Calculated properties

Crystal, Space group, experiment, Theory, G [GPa], Modulus of elasticity [GPa]
intermetallic Nb₃Re, "Pm-3n, #223", -, r2SCAN, 49, 137
GaSnAsO6, P312, -, r2SCAN, 120, 306
CoAlB₂O₆, "R-3, #148", -, r2SCAN+U, 156, 383
A-gadolinium oxide, -, "Gd2O3 (C2/m): Young's modulus 157 GPa (powder, sonic resonance); Gd2O3 (monoclinic, C2/m): shear modulus 58 GPa (polycrystal, 293 K, zero porosity, read from graph)", r2SCAN, 50, 135
ordered ScSe₀.₅S₀.₅, "R3m, #160", -, r2SCAN, 62, 154
CaMn₂O₃ (calcium manganese oxide), "P-3m1, #164", -, r2SCAN+U, 67, 173
praseodymium oxysulfide, "I4/mmm, #139", -, r2SCAN+rVV10, 20, 55
In2SnSe4, P-3m1, -, r2SCAN, 11, 29
MgBa₄Sb₃O₁₂, "Im-3m, #229", -, r2SCAN, 88, 217
Sr10(AsO4)6(O2), P-3, -, r2SCAN, 35, 92
GaLaGeO₅, "Pbam, #55", -, r2SCAN, 79, 206
V₃Hg₂Sr₂KO₁₂, "I4₁/acd, #142", -, r2SCAN, 24, 66
NiAs₂O₄, "P4₂/mbc, #135", -, r2SCAN+U, 31, 81
Cu3AsO3, R3c, -, r2SCAN+U, 6, 15
Na7BiMg2HgTeO12, C2, -, r2SCAN, 52, 130
Cs2Hf7O15, C2/m, -, r2SCAN, 45, 120